Computed values

- Al₂BaO₆Zr [R32]: PBE hole mass (harmonic mean over directions) 1.073 m_e
- GaScInN3 [Imm2]: PBEsol hole mass (harmonic mean over directions) 0.461 m_e
- Ag₂Au [P3̄m1]: PET-OMAD-S (machine-learned potential) lowest optical phonon at the zone centre (negative if imaginary) 58.99 cm⁻¹
- O₆SnSr₂Zr [P4/mbm]: SevenNet-l3i5 (machine-learned potential) highest zone-centre vibration of the computed cell 779.7 cm⁻¹, energy relative to the I4/m order 8.842 meV/atom
- 4H-CSi, -1.5% (0001) biaxial strain: PBEsol lattice constant a 3.033 Å, lattice constant c 10.11 Å, density 3.304 g/cm³, mean distance to the nearest neighbour 1.865 Å, shortest distance from Si to its first shell of neighbours 1.864 Å, longest distance from Si to its first shell of neighbours 1.891 Å [measured: unstrained CSi (4H, P63mc): a = 3.081, c = 10.085 Å, density 3.2 g/cm³]
- GaInS₂ [P6̄m2]: HSE06@PBE calculated smallest direct gap 1.774 eV
- AlHfN₂ScZr₃ [P3m1]: SevenNet-0 (machine-learned potential) volume 18 Å³ per atom
- Pb2CdSn3Te6 [P4/mmm], +1% uniaxial strain along [110]: optB86b-vdW volume 32 Å³ per atom
- LaO₃Sc [P3m1]: revPBE (remark: doubtful: it includes the strain energy of another functional's geometry) formation energy -3.1 eV per atom
- AlTaW [P6̄m2]: EAM (force field) volume 17 Å³ per atom
- AlIn₃P₄ [Pmmm]: RPBE formation energy 0.1 eV per atom
- AsNb₂P [Imm2], (001) in-plane biaxial strain of +2%, no out-of-plane cell relaxation: PBE calculated band gap 0.0 eV
- AsB₄N₃ [Pmm2]: vdW-DF-cx calculated smallest direct gap 0.403 eV
- GaAlAs2 [P3m1], -2.4% biaxial strain in the (0001) plane: GFN1-xTB (tight binding) volume 22 Å³ per atom
- GeO₈Si₃ [Immm]: PBE density 4.660 g/cm³, mean distance to the nearest neighbour 1.789 Å, lattice constant a 5.497 Å, lattice constant b 6.050 Å, lattice constant c 6.104 Å, mean distance from the Si site to its 6 nearest neighbours 1.808 Å
- Br₄ClCs₅ [I4/m], shear strain of +3% between the [100] and [001] directions: BLYP energy relative to the unstrained cell 0.612 meV/atom, shear stress 0.128 GPa
- LiNaO₄V₂ [P3̄m1]: GW (G0W0@PBE) calculated smallest direct gap 1.732 eV
- Al₂As₂GaSb [P3m1]: PET-MAD-S 1.6 (machine-learned potential) bulk modulus 60 GPa
- C₃N₅Nb₈ [Amm2], uniaxial strain ∥ [010]: +2.25%: PBEsol longest distance from Nb to its first shell of neighbours 2.272 Å, mean transverse strain -0.362 %
- Mo₃O₁₂W, 2D sheet: PBE (remark: doubtful) electron affinity 8.0 eV
- CdMg₃O₄ [Cm]: PBE formation energy -2.2 eV per atom
- wurtzite AlSb: PBEsol volume 29 Å³ per atom [measured: AlSb (F-43m): volume 28.86 Å³/atom (diffraction)]
- diamond cubic Si [Fd-3m]: rSCAN Poisson's ratio (Hill average) 0.210, Vickers hardness (empirical estimate) 10.53 GPa, longitudinal speed of sound in a polycrystal 9.043 km/s, transverse speed of sound in a polycrystal 5.479 km/s, elastic Debye temperature 663.3 K [measured: Poisson's ratio 0.27 (single crystal, in (100) plane), microindentation hardness 1150 kgf/mm², longitudinal speed of sound 9.04 km/s, transverse speed of sound 5.84 km/s, Debye temperature 645 K (single crystal, 280 K)]
- MgO₄Zn₃ [Pmm2], 5 GPa: PBEsol lattice constant a 3.202 Å, lattice constant b 6.381 Å, lattice constant c 4.484 Å, density 5.155 g/cm³, mean distance to the nearest neighbour 1.948 Å, shortest distance from Mg to its first shell of neighbours 1.937 Å
- D022 Pd₃V [I4/mmm], -1.2% (001) biaxial strain: PBEsol net magnetic moment 0.1 μB per atom
- MnTe₂Zr₆ [P6̄2m]: LDA volume 20 Å³ per atom
- Bi₃Li₂NaS₆ [C2/m], -1.5% (010) biaxial strain: MACE-MPA-0 (machine-learned potential) energy relative to the unstrained cell 2.646 meV/atom, mean in-plane stress, positive in tension -1.272 GPa
- AlN₂Sc [P4/mmm]: RPBE volume 10 Å³ per atom
- MgO₃Si [C2/m], +1% (001) biaxial strain: PBEsol (remark: doubtful) hole mass (harmonic mean over directions) 8.751 m_e
- HfN₆Ti₅ [C2/m], +0.8% (010) biaxial strain: PET-MAD-S 1.6 (machine-learned potential) energy relative to the unstrained cell 1.926 meV/atom, mean in-plane stress, positive in tension 3.749 GPa
- InN₄Sc₂Y [I4/mmm]: PBE volume 13 Å³ per atom
- B₈FeMn [C2/m], in the unit cell of MoFeB₈: PBE mean distance to the nearest neighbour 1.835 Å, mean distance from the Mn site to its 12 nearest neighbours 2.206 Å